With PW91, we obtain for trigonal tantalum tungsten molybdenum nitride TaWMoN<sub>3</sub> (P3m1) (remark: doubtful: it includes the strain energy of another functional's geometry) a ΔE<sub>f</sub> of -0.72 eV/atom.
With PBEsol, we obtain for trigonal ordered Ga<sub>0.5</sub>Al<sub>0.5</sub>P (P3m1) a ΔE<sub>f</sub> of -0.48 eV/atom.
With PBEsol, we obtain for tetragonal ordered Mg<sub>0.5</sub>Hg<sub>0.5</sub>S (P-4m2) a ΔE<sub>f</sub> of -0.79 eV/atom.
With r²SCAN, we obtain for tetragonal Ti<sub>3</sub>CN<sub>2</sub> (I4/mmm) a ΔE<sub>f</sub> of -1.68 eV/atom.
With r²SCAN, we obtain for cubic tin lead telluride Sn<sub>3</sub>PbTe<sub>4</sub> (Pm-3m) (remark: doubtful: it includes the strain energy of another functional's geometry) a ΔE<sub>f</sub> of -0.31 eV/atom.
Calculations on ringwoodite (dimagnesium silicate) with RPBE yield a ΔE<sub>f</sub> of -2.56 eV/atom. As measured, Mg2SiO4 (Fd-3m) has a formation enthalpy of -2130 kJ/mol (298.15 K).
Calculations on trigonal SrAlGeH (P3m1) with PBEsol yield a ΔE<sub>f</sub> of -0.55 eV/atom.
Calculations on β-mercuric sulfide (F-43m) with PET-OMAD-S (machine-learned potential) yield a ΔE<sub>f</sub> of -0.19 eV/atom. In the lab, it shows a formation enthalpy of -53.6 kJ/mol, or -0.278 eV/atom (black, cubic).
With WC, we obtain for hexagonal lutetium palladium germanide LuPdGe (P6<sub>3</sub>mc) (remark: doubtful: it includes the strain energy of another functional's geometry) a ΔE<sub>f</sub> of -0.92 eV/atom.
Calculations on tetragonal Ti-Cu-Al compound TiCuAl<sub>2</sub> (P4/mmm) with r²SCAN yield a ΔE<sub>f</sub> of -0.42 eV/atom.
With PBE, we obtain for tetragonal ordered GaP<sub>0.75</sub>As<sub>0.25</sub> (P-4m2) a ΔE<sub>f</sub> of -0.39 eV/atom.
With PBEsol, we obtain for cubic vanadium ruthenium silicide VRuSi (F-43m) a ΔE<sub>f</sub> of -0.25 eV/atom.
With r²SCAN, we obtain for hexagonal hafnium tungsten titanium carbide HfWTiC (P-6m2) a ΔE<sub>f</sub> of -0.25 eV/atom.
With PBEsol, we obtain for orthorhombic ordered Sr<sub>0.5</sub>Ca<sub>0.5</sub>Ga<sub>4</sub> (Cmmm) a ΔE<sub>f</sub> of -0.42 eV/atom.
Calculations on luzonite Cu<sub>3</sub>AsS<sub>4</sub> with PBEsol yield a ΔE<sub>f</sub> of -0.25 eV/atom. As measured, Cu3AsS4 (enargite, Pmn21) has a formation enthalpy of -179 kJ/mol (298.15 K).
Calculations on hexagonal Ta-Ti-Co compound TaTiCo<sub>6</sub> (P-6m2) with PBEsol yield a ΔE<sub>f</sub> of -0.26 eV/atom.
With LDA, we obtain for tetragonal ordered In<sub>0.25</sub>Al<sub>0.75</sub>P (P-4m2) a ΔE<sub>f</sub> of -0.50 eV/atom.
With PET-MAD-S 1.6 (machine-learned potential), we obtain for C15 HfZn<sub>2</sub> (Fd-3m) a ΔE<sub>f</sub> of -0.27 eV/atom.
With BLYP, we obtain for rhombohedral Zr<sub>2</sub>CN (R3m) a ΔE<sub>f</sub> of -1.07 eV/atom.
Calculations on tetragonal Ta-Ru-Al compound TaRuAl<sub>2</sub> (I-4m2) with r²SCAN yield a ΔE<sub>f</sub> of -0.38 eV/atom.
With MACE-MPA-0 (machine-learned potential), we obtain for CaGe2 (I4/mmm) a ΔE<sub>f</sub> of -0.20 eV/atom.
Calculations on smithsonite (zinc(II) carbonate) (R-3c) with r²SCAN (remark: doubtful: it includes the strain energy of another functional's geometry) yield a ΔE<sub>f</sub> of -1.60 eV/atom. As measured, it has a formation enthalpy of -812.78 kJ/mol (298.15 K).
Calculations on tetragonal titanium tantalum silicide TiTaSi<sub>2</sub> (P4/mmm) with PBEsol yield a ΔE<sub>f</sub> of -0.38 eV/atom.
With r²SCAN, we obtain for trigonal Ir-Cu-Al compound Ir<sub>2</sub>CuAl (P3m1) a ΔE<sub>f</sub> of -0.15 eV/atom.
Calculations on cubic ordered InSb<sub>0.75</sub>P<sub>0.25</sub> (P-43m) with PET-OMAD-S (machine-learned potential) yield a ΔE<sub>f</sub> of -0.08 eV/atom.
Calculations on rhombohedral lithium azide (R-3m) with rVV10 (remark: doubtful: it includes the strain energy of another functional's geometry) yield a ΔE<sub>f</sub> of -0.18 eV/atom. In the lab, LiN3 (C2/m) shows a formation enthalpy of 10.8 kJ/mol (298 K).
Calculations on cubic Lu-Tl compound LuTl<sub>3</sub> (Pm-3m) with PBEsol yield a ΔE<sub>f</sub> of -0.19 eV/atom.
Calculations on tetragonal tungsten germanide W<sub>2</sub>Ge<sub>3</sub> (I4/mmm) with PET-OMAD-S (machine-learned potential) yield a ΔE<sub>f</sub> of 0.13 eV/atom.
With AM05, we obtain for trigonal hafnium zirconium carbide HfZr<sub>2</sub>C<sub>3</sub> (P-3m1) a ΔE<sub>f</sub> of -0.93 eV/atom.
Calculations on trigonal Ir-Rh-Ag compound Ir<sub>2</sub>RhAg (P3m1) with PET-OMat-S (machine-learned potential) yield a ΔE<sub>f</sub> of 0.15 eV/atom.
With r²SCAN, we obtain for cubic calcium magnesium oxide CaMg<sub>3</sub>O<sub>4</sub> (Pm-3m) a ΔE<sub>f</sub> of -2.93 eV/atom.
Calculations on trigonal NbZr<sub>2</sub>CN<sub>2</sub> (P3m1) with PBE yield a ΔE<sub>f</sub> of -1.34 eV/atom.